Simulation summary

silver indium ditelluride (R3m) by MACE-MPA-0 (machine-learned potential) → lowest zone-centre optic mode frequency (negative when imaginary) 23.50 cm-1
BaSrZrTiO6 (F-43m) by r2SCAN meta-GGA (remark: doubtful: it includes the strain energy of another functional's geometry) → formation energy -3.48 eV atom⁻¹
Al4PN3 (Cm) by optB88-vdW → formation energy -1.25 eV atom⁻¹
Cu2ScGaO4 (P-3m1) by MACE-MPA-0 (machine-learned potential) → polycrystalline shear modulus in the Voigt-Reuss-Hill approximation 45.50 GPa, isotropic Young's modulus in the Voigt–Reuss–Hill (VRH) scheme 122.3 GPa, elastic tensor component C11 184.9 GPa, elastic tensor component C12 76.51 GPa, elastic tensor component C13 89.40 GPa, elastic tensor component C33 347.1 GPa
AlVRe2 (F-43m), +3% uniaxial strain along [001] by rSCAN (remark: doubtful: it includes the strain energy of another functional's geometry) → strain-induced change in total energy 4.091 meV/atom
Mn2SSe (P-6m2), +2% uniaxial strain along [1-100] by LAK → net magnetization 0.00 Bohr magnetons per atom
Sc3GaAl2N6 (Amm2), -2.4% biaxial strain in the (100) plane by DFT (PBEsol) → average electron effective mass 0.60 m0
HfTiV2Si4 (Pmmm) by r2SCAN meta-GGA → D(E) averaged from about 0.2 eV below to about 0.2 eV above E_F 0.520 states/eV per atom
Y2ScGaN4 (P4mm) by PET-OMAD-S (machine-learned potential) → formation energy -1.40 eV atom⁻¹
Cs4CdAsP (R3m) by DFT (PBEsol) → volume 44.7 A^3/atom
ScGa2AlO6 (R3) by DFT (PBE) (remark: doubtful) → hole effective mass (harmonic mean over directions) 2.226 m0
CuPt-ordered InGaSb2, -1% biaxial strain in the (0001) plane by DFT (PBEsol) → lowest zone-centre optic mode frequency (negative when imaginary) 32.38 cm-1
CaSnO3 (R-3), at 12 GPa by HSE06@PBE → calculated band gap 5.17 eV [observed: CaSnO3 (R-3) at ambient pressure: band gap = 4.4 eV (powder, optical absorption)]
CuGeO2 (Cmc21) by SevenNet-l3i5 (machine-learned potential) → lowest zone-centre optic mode frequency (negative when imaginary) 43.24 cm-1
OsSe2 (Pa-3), -3.6% biaxial strain in the (001) plane by DFT (PBEsol) → D(E) averaged from about 0.4 eV below to about 0.4 eV above E_F 0.079 states/eV per atom, mean in-plane stress (negative in compression) -17.99 GPa
WMoO6 (P4/mmm), at 3 GPa by GLLB-SC → calculated minimum vertical band gap 1.536 eV
Mg2GeSiO6 (R3) by DFT (PBE) → average electron effective mass 0.39 m0
InGaMgO4 (R3m), +3% biaxial strain in the (0001) plane, other dimensions held by PET-OMat-S (machine-learned potential) → strain-induced change in total energy 21.25 meV/atom, mean in-plane stress (negative in compression) 8.703 GPa
Y2S3, sheet, on the lattice of Y2Se3 by GLLB-SC → calculated minimum vertical band gap 5.029 eV
Sc2O2Te (I4/mmm) by r2SCAN meta-GGA → average electron effective mass 1.54 m0
cubic cadmium(II) telluride (F-43m), +3% biaxial strain in the (111) plane, other dimensions held by DFT (PBE) (remark: without LO-TO splitting) → highest phonon wavenumber at q = 0 (without LO–TO splitting) 121 cm-1 [observed: unstrained CdTe (F-43m): highest zone-centre phonon = 141 cm⁻¹ (Raman scattering)]
Ti2W2AlC3 (P3m1) by r2SCAN meta-GGA → unit-cell parameter a 3.048 Å, lattice parameter c 23.72 Å, calculated density 9.165 g/cm3, nearest-neighbor distance averaged over all atoms 2.211 Å, shortest Al–neighbor distance in the first coordination shell 2.780 Å, largest Al–ligand distance in the first coordination shell 3.048 Å
CdInAlSe4, sheet, on the lattice of CdInAlS4 by DFT (PBE) → hole effective mass (harmonic mean over directions) 0.457 m0
epsilon-hafnium(II) hydride (I4/mmm) by r2SCAN meta-GGA → volume 8.7 A^3/atom [observed: volume = 8.77 Å³/atom (diffraction)]
Ga3PAs2 (I-4m2) by DFT-LDA → Debye temperature (elastic) 369.2 K
LaBiFe2O6 (R32) by DFT (PBE) (remark: doubtful: it includes the strain energy of another functional's geometry) → formation energy -1.68 eV atom⁻¹
SnSi5Ge6 (C2) by SevenNet-l3i5 (machine-learned potential) → lowest zone-centre optic mode frequency (negative when imaginary) 80.14 cm-1
chalcopyrite CGSe (I-42d), -1.5% biaxial strain in the (001) plane by DFT-LDA (remark: doubtful: the gap is so narrow that the bands may be inverted) → hole effective mass (harmonic mean over directions) 0.082 m0 [observed: unstrained CuGaSe2 (I-42d): hole mass = 1.2 m_e]
Ta2V3CN4 (P3m1) by r2SCAN meta-GGA (remark: doubtful: it includes the strain energy of another functional's geometry) → formation energy -1.09 eV atom⁻¹
Sr2ScTaO6 (C2/c) by MACE-MPA-0 (machine-learned potential) → volume 13.5 A^3/atom
TaVF (Cm), +3% biaxial strain in the (001) plane by DFT-LDA → unit-cell parameter a 4.505 Å, b 3.150 Å, lattice parameter c 5.708 Å, calculated density 10.36 g/cm3, nearest-neighbor distance averaged over all atoms 2.107 Å, shortest V–neighbor distance in the first coordination shell 2.026 Å
HgSiS3, sheet by SevenNet-0 (machine-learned potential) (remark: doubtful: it includes the strain energy of another functional's geometry) → formation energy -0.05 eV atom⁻¹